Calculated properties

formula & symmetry & system & measured & theory & remark & result \\
\hline
westerveldite (AsFe) & - & - & formation enthalpy = -43.51 kJ/mol (westerveldite, 298.15 K) & DFT (r2SCAN) & - & formation enthalpy -0.10 eV per atom \\
Nb36MnSi23 & Pmm2 & - & - & DFT-PBEsol & - & cell volume per atom 15.6 Å³ per atom \\
half-Heusler GeIrNb & No. 216 & - & GeIrNb (Pnma): volume = 15.52 Å³/atom (diffraction) & DFT (r2SCAN) & - & cell volume per atom 17.9 Å³ per atom \\
Ta$_2$Te & No. 129 & - & - & optB86b-vdW & - & E$_{exfol}$ 33.3 meV/Å^2 \\
ordered K$_{0.5}$Li$_{0.5}$GdMo$_2$O$_8$ & No. 15 & - & - & DFT (r2SCAN) & - & cell volume per atom 13.4 Å³ per atom \\
Dy4Cu3Ga & Im-3m & (211) surface & - & DFT (r2SCAN) & - & WF 3.10 eV \\
Y3Cu2Al7 & R-3m & (10-10) surface & - & DFT (r2SCAN) & - & surface formation energy 1.42 J m⁻² \\
Zn2O(SO4) & C2/m & (100) surface & - & r2SCAN+rVV10 & - & surface formation energy 0.51 J m⁻² \\
O$_{16}$PbTi$_7$ & No. 1 & (001) facet & - & DFT (r2SCAN) & - & surface formation energy 0.97 J m⁻² \\
Ce$_2$MgSi$_2$ & No. 127 & - & ordered moment = 1.4 μB (for Ce, at 2 K, by neutron diffraction, on a single crystal) & DFT (r2SCAN) & the magnetic order is undecided & maximum local magnetic moment 0.90 Bohr magnetons; volume magnetization μ$_{0M}$ 0.19 T; absolute value of the spin polarization at E$_F$ 43 %; E(lowest non-FM order) − E(FM) 1 meV per magnetic atom \\
Hf4Rh5Ir & C2/m & (310) surface & - & DFT (r2SCAN) & - & surface formation energy 2.32 J m⁻² \\
Ca$_3$MgSe$_4$ & No. 65 & - & - & r2SCAN+rVV10 & - & density 3.91 g/cm^3; energy above the lowest-energy combination of other phases 27 meV/atom; E$_{coh}$ 4.50 eV per atom \\